As measured, C3H6O (P21/c) at ambient pressure has a volume of 8.99 Å³/atom (240 K, diffraction). At the r2SCAN+rVV10 level, C3H6O (No. 14) (at 1.5 GPa) shows a volume per atom of 7.3 Å³ per atom.

According to PET-OMat-S (machine-learned potential), In2AlNAs2 (No. 44) has a GH of 13.35 GPa, an E_VRH of 37.73 GPa, a νH of 0.413, a Vickers hardness HV from an empirical formula of 2.016 GPa, a polycrystalline longitudinal sound velocity of 4.123 km s⁻¹ and a transverse sound velocity vt of the polycrystalline aggregate of 1.585 km s⁻¹.

At the HSE12s+SOC level, Ga5PAs3Sb (No. 44) shows a volume per atom of 23.5 Å³ per atom.

According to evGW@r2SCAN, BiTl2FeO6 (No. 146) (remark: not the ground state) has a calculated band gap Eg of 1.67 eV.

At the PET-OMat-S (machine-learned potential) level, V4CrMn (No. 123) (+2.4% biaxial strain in the (100) plane) shows an E(ε) − E(0) of 15.91 meV atom⁻¹ and an average in-plane stress (tensile positive) of 8.302 GPa.

At the AM05 level, InGa3P2As2 (No. 156) shows a volume per atom of 23.2 Å³ per atom.

According to PET-OMat-S (machine-learned potential), CdZn4S2Se3 (No. 160) (-2.4% biaxial strain in the (0001) plane) has a volume per atom of 22.6 Å³ per atom.

According to DFT (r2SCAN), In2Ga5As5Sb2 (No. 160) (at 4 GPa) (remark: doubtful: the gap is so narrow that the bands may be crossed or inverted) has a calculated min. direct gap of 0.029 eV.

According to MGGAC, CaSnC2O6 (No. 148) (-1.5% biaxial strain in the (0001) plane) has a me* of 1.12 mₑ.

When Cu2GeS3 (Cc) is measured, the formation enthalpy is -214 kJ/mol (by electromotive force measurements). At the DFT (r2SCAN) level, Cu2GeS3 (No. 8) (Cm order) shows a formation energy of -0.33 eV/atom.

According to HSEsol, Pd12In3Sn (No. 123) has a calculated band gap Eg of 0.00 eV.

According to DFT (PBEsol), Ni5AgCu4Sb2 (No. 8) has a volume per atom of 12.8 Å³ per atom.

At the PET-OMat-S (machine-learned potential) level, La2AgAuGa4 (No. 38) shows a formation energy of -0.60 eV/atom.

According to HSE12s, PdAl2 (Fm-3m) (-1% biaxial strain in the (110) plane) has a volume per atom of 16.9 Å³ per atom.

According to hybrid DFT (HSE06), La2Rh4PdBi3 (No. 115) has a calculated band gap Eg of 0.00 eV.

According to hybrid DFT (HSE06), Ba2HfSe4 (No. 11) (+1.12% shear strain between [100] and [010]) (remark: doubtful) has a directionally averaged hole effective mass (harmonic mean) of 1.368 mₑ.

At the hybrid DFT (HSE06) level, YbFCl (No. 129) (at 12 GPa) (remark: doubtful: two programs disagree under PBEsol; 4f levels left out) shows a calculated min. direct gap of 6.898 eV.

According to DFT (r2SCAN), B7NSb6 (No. 119) has a near-Fermi-level density of states (DOS, window half-width ≈ 0.4 eV) of 0.060 states/eV per atom.

According to DFT (r2SCAN), UWN4 (No. 123) (+0.5% biaxial strain in the (001) plane) has a near-Fermi-level density of states (DOS, window half-width ≈ 0.2 eV) of 0.299 states/eV per atom, an E(ε) − E(0) of 1.204 meV atom⁻¹ and an average in-plane stress (tensile positive) of 3.418 GPa.

As measured, ZnGeN2 (Pna21) has a highest zone-centre phonon of 785.9 cm⁻¹ (single crystal, polarized micro-Raman). At the DFT (PBEsol) level, ZnGeN2 (No. 160) (remark: without LO-TO splitting) shows a top zone-centre optical mode of 767 cm-1.

At the BEEF-vdW level, ZrNb2Mn3 (No. 139) shows a formation energy of -0.13 eV/atom.

At the HSE12s level, In2AgSb (No. 38) (remark: doubtful) shows a near-Fermi-level density of states (DOS, window half-width ≈ 0.2 eV) of 0.216 states/eV per atom.

According to WC, SrY2S3 (No. 164) (P3m1 order with 17% unlike pairs) (remark: doubtful: it includes the strain energy of another functional's geometry) has an energy per atom referenced to the P-3m1-ordered phase with 33% unlike pairs of 7.623 meV atom⁻¹.

According to DSH, Ca5P8 (No. 12) (+2% biaxial strain in the (001) plane, other dimensions held) has a calculated min. direct gap of 2.096 eV.